Computed values

Calculations on rock salt scandium monosulfide (pressurized to 8 GPa) with MACE-MPA-0 (machine-learned potential) yield a volume of 16.5 Å3/atom. Experimentally, ScS (Fm-3m) at ambient pressure has a volume of 17.23 Å³/atom (diffraction).
With PBE, we obtain for θ-tantalum nitride (uniaxial strain ε = +2.25% along [1-100]) a volume of 11.1 Å3/atom. In the lab, unstrained TaN (P-6m2) shows a volume of 10.78 Å³/atom (diffraction).
Calculations on ordered In0.5Al0.5P in P3m1 (-3% (0001) biaxial strain) with PBEsol yield a volume of 21.8 Å3/atom.
Calculations on zinc blende copper(I) chloride in F-43m with r2SCAN yield a volume of 19.2 Å3/atom. In the lab, CuCl (F-43m) shows a volume of 19.90 Å³/atom (diffraction).
With GFN1-xTB (tight binding), we obtain for rock salt silver bromide in Fm-3m a volume of 25.1 Å3/atom. When it is measured, the volume is 24.04 Å³/atom (diffraction).
Calculations on ZrVC2 in R-3m with PBEsol yield a volume of 10.6 Å3/atom.
With PBE, we obtain for hexagonal diamond Si in P63/mmc (+1.5% biaxial strain in the (10-10) plane) a volume of 21.0 Å3/atom. Experimentally, unstrained Si (Fd-3m) has a volume of 20.02 Å³/atom (300 K, diffraction).
With PBEsol, we obtain for hcp cadmium in P6_3/mmc (pressurized to 1 GPa) a volume of 20.5 Å3/atom. Measurements on Cd (P63/mmc) at ambient pressure find a volume of 21.59 Å³/atom (diffraction).
Calculations on rock salt barium sulfide in Fm-3m (-0.8% (110) biaxial strain) with PBEsol yield a volume of 31.6 Å3/atom. Measurements on unstrained BaS (Fm-3m) find a volume of 32.58 Å³/atom (diffraction).
With PET-OMAD-S (machine-learned potential), we obtain for β-cristobalite silica in I-42d (+2.25% (001) biaxial strain) a volume of 15.8 Å3/atom. Experiment gives unstrained SiO2 (P3221) a volume of 12.55 Å³/atom (diffraction).
With PBE, we obtain for rock salt silver chloride in Fm-3m a volume of 22.1 Å3/atom. In the lab, it shows a volume of 21.33 Å³/atom (diffraction).
Calculations on cubic perovskite CsHgF3 in Pm-3m (at 5 GPa) with PBEsol yield a volume of 17.8 Å3/atom. As measured, CsHgF3 (Pm-3m) at ambient pressure has a volume of 19.09 Å³/atom (diffraction).